Calculated properties

Task: estimate the LAK result for KOs2O6 (Fd-3m) (remark: in its own antiferromagnetic order).
Answer: magnetization M 0.00 Bohr magnetons per atom

Task: estimate the B3LYP result for gadolinium aluminate perovskite (remark: in its own antiferromagnetic order).
Answer: magnetization M 0.00 Bohr magnetons per atom

Task: estimate the r²SCAN+rVV10 result for β-iron disilicide.
Answer: magnetization M 0.00 Bohr magnetons per atom

Task: estimate the LDA result for orthorhombic cobalt orthosilicate (Pnma) (remark: in its own antiferromagnetic order).
Answer: magnetization M 0.00 Bohr magnetons per atom

When Ho (P63/mmc) is measured, the saturation moment per atom is 10.34 μB (extrapolated to 0 K).
Q: What does revPBE give for hcp Ho (P63/mmc) (remark: 4f moments left out)?
A: The magnetization M is 0.00 Bohr magnetons per atom.

Task: estimate the rev-vdW-DF2 result for LaFe4Sb12 (Im-3).
Answer: magnetization M 0.05 Bohr magnetons per atom

Task: estimate the revPBE+D3 result for hexagonal Ga3Sc5 (P63/mcm).
Answer: magnetization M 0.00 Bohr magnetons per atom

Experiment gives NiTiO3 (R-3) a saturation moment per atom of 0.446 μB (in a saturating field, 1.5 K, pulsed-field magnetisation).
Q: What does rVV10 give for ilmenite nickel titanate (R-3) (remark: in its own antiferromagnetic order)?
A: The magnetization M is 0.00 Bohr magnetons per atom.

Q: What does r²SCAN0 give for Cr2GaC (P63/mmc) (remark: in its own antiferromagnetic order)?
A: The magnetization M is 0.00 Bohr magnetons per atom.

Q: What does B3LYP give for Ce15B8N25 (R-3c)?
A: The magnetization M is 0.19 Bohr magnetons per atom.

Task: estimate the r²SCANh result for cubic ytterbium hexaboride (Pm-3m).
Answer: magnetization M 0.00 Bohr magnetons per atom

Task: estimate the BLYP result for rutile-type cobalt(II) fluoride (remark: in its own antiferromagnetic order).
Answer: magnetization M 0.00 Bohr magnetons per atom

Q: What does vdW-DF3-opt2 give for triclinic tetravanadium heptoxide (P-1)?
A: The magnetization M is 0.55 Bohr magnetons per atom.

Task: estimate the revTPSS result for alpha-IrV (Cmmm).
Answer: magnetization M 0.00 Bohr magnetons per atom

Q: What does optB88-vdW give for orthorhombic vanadium(III) oxychloride (Pmmn) (remark: in its own antiferromagnetic order)?
A: The magnetization M is 0.00 Bohr magnetons per atom.

As measured, CrPt3 (Pm-3m) has a saturation moment per atom of 0.63 μB (spontaneous magnetization).
Task: estimate the BLYP result for L12 CrPt3 (Pm-3m).
Answer: magnetization M 0.69 Bohr magnetons per atom

Experiment gives Rh2Sm (Fd-3m) a saturation moment per atom of 0.177 μB (cubic Laves).
Q: What does rVV10 give for cubic Rh2Sm (Fd-3m) (remark: 4f moments left out)?
A: The magnetization M is 0.00 Bohr magnetons per atom.

Task: estimate the LAK result for Na2Ti2Sb2O (I4/mmm) (remark: in its own antiferromagnetic order).
Answer: magnetization M 0.00 Bohr magnetons per atom

Task: estimate the PBE+D3 result for B2 IrY.
Answer: magnetization M 0.00 Bohr magnetons per atom

Q: What does MS2 give for MnP-type iridium monosilicide (Pnma)?
A: The magnetization M is 0.00 Bohr magnetons per atom.

Task: estimate the r2SCAN result for monoclinic sodium iridate (C2/m) (remark: in its own antiferromagnetic order).
Answer: magnetization M 0.00 Bohr magnetons per atom

Task: estimate the PBE result for Heusler Ru2MnGa (Fm-3m) (remark: in its own antiferromagnetic order).
Answer: magnetization M 0.00 Bohr magnetons per atom

Task: estimate the rev-vdW-DF2 result for rock-salt manganese sulfide (remark: in its own antiferromagnetic order).
Answer: magnetization M 0.00 Bohr magnetons per atom

Q: What does LAK give for orthorhombic thorium sesquisulfide (Pnma)?
A: The magnetization M is 0.09 Bohr magnetons per atom.

Q: What does BEEF-vdW give for rhombohedral Ca3LiO6Os (R-3c) (remark: in its own antiferromagnetic order)?
A: The magnetization M is 0.00 Bohr magnetons per atom.

Q: What does r²SCAN+D3 give for monoclinic FeGe3K2Se8 (P21) (remark: D3 may have made this false; in its own antiferromagnetic order)?
A: The magnetization M is 0.00 Bohr magnetons per atom.

Experimentally, CrCl3 (rhombohedral low-temperature phase, R-3) has a saturation moment per atom of 0.75 μB (in a saturating field, 2 K, magnetization).
Q: What does BEEF-vdW give for monoclinic chromium(III) chloride?
A: The magnetization M is 0.75 Bohr magnetons per atom.

Q: What does MS2 give for TmNi2B2C (I4/mmm) (remark: 4f moments left out)?
A: The magnetization M is 0.00 Bohr magnetons per atom.

Q: What does HSE06 give for Fe2Ge3 (P-4c2)?
A: The magnetization M is 0.01 Bohr magnetons per atom.

Task: estimate the revPBE+D3 result for D8m Cr5Si3.
Answer: magnetization M 0.00 Bohr magnetons per atom

Q: What does AM05 give for A15 SnV3?
A: The magnetization M is 0.00 Bohr magnetons per atom.

Q: What does optB88-vdW give for Ca3Cr2Si3O12 (Ia-3d) (remark: in its own antiferromagnetic order)?
A: The magnetization M is 0.00 Bohr magnetons per atom.